DFT results

crystal	symmetry	system	functional	result	experimental value
Ta2Cr3Si	P63/mmc, no. 194	-	DFT (PBEsol)	net magnetization 0.0 μ_B/atom	-
BaHgPb	C2/m	-	r2SCAN+rVV10	elongation of the Wulff shape 1.1; particle flatness (Wulff model) 1.074; fraction of the Wulff shape covered by the predominant {hkl} family 22 %; mean surface energy of the equilibrium morphology 0.63 J/m2; formation energy E_f of 5 nm NPs -0.491 eV atom⁻¹; sphericity (Wulff construction) 0.94	-
SrAg2Sn2(101) slab	I4/mmm, no. 139	-	r2SCAN+rVV10	γ_surf 0.9 J/m2	-
ZnBeSi2N4	I-4	-	HSE06 hybrid DFT	computed E_gap 4.8 eV	-
Ca3CoMnO6	C2/c, no. 15	-	r2SCAN+U+rVV10	net magnetization 0.0 μ_B/atom	-
A15 V3Sb	-	-	r2SCAN meta-GGA	volume 15 Å³ per atom	volume 15.07 Å³/atom (diffraction)
Y2SiTe	R-3m	neutral Te vacancy, Te-rich	r2SCAN meta-GGA	formation enthalpy 4.1 eV	-
TiPd5Si	P4/mmm	-	r2SCAN+rVV10	volume 15 Å³ per atom	-
TiGeSi	C2/c	-	DFT-LDA	volume 14 Å³ per atom	-
GaTiF6	P-1, no. 2	-	r2SCAN+U	volume 13 Å³ per atom	-
Fe2CoSn	F-43m, no. 216	-	r2SCAN meta-GGA	volume 13 Å³ per atom	-
Tb2Ni2In	Cmmm, no. 65	-	r2SCAN meta-GGA	spin polarization of the current (negative for minority spin) 0.00 %; ħω_p (minimum over directions) 2.75 eV; plasma frequency maximized over polarization directions 5.21 eV; ρ × λ 14.4 10⁻¹⁶ Ω m²; resistivity–mean free path product along the most favorable axis 10.2 10⁻¹⁶ Ω m²; (ρλ)_max (worst axis) 30.3 10⁻¹⁶ Ω m²	-